Simulation summary

[WC] wurtzite AlAs (space group P6_3mc, no. 186), uniaxially strained by +1.5% along [1-100], zero transverse strain: computed band gap = 1.55 eV; vs observed: unstrained AlAs (zinc blende, F-43m): band gap 2.1 eV (photoresponse of surface barrier contact)
[HSE06@PBE] ordered Zr0.5Hf0.5O2 (space group P-4m2, no. 115), under biaxial strain of +1% in the (001) plane: computed band gap = 6.07 eV
[HSE06] Nb4WCN4 (space group R3m): computed band gap = 0.00 eV
[HSE06] ordered Hf0.5Zr0.5Cl4 (space group P2, no. 3): computed band gap = 4.84 eV
[rev-vdW-DF2] BiSbAs2Cl2 (space group P-6m2, no. 187): computed band gap = 0.00 eV
[PBE] Hf2Ge2PI (space group P4mm): computed band gap = 0.00 eV
[r²SCAN+D3(BJ)] MoWS2Se2 (space group Pm, no. 6): computed band gap = 0.89 eV; vs observed: MoWS2Se2 (alloy, P63/mmc): optical gap 1.74 eV (nanostructure, UV-Vis absorbance)
[PBE] PbCdSnTe3 (space group Cm), +4.5% uniaxial strain along [100], other dimensions held: computed band gap = 0.00 eV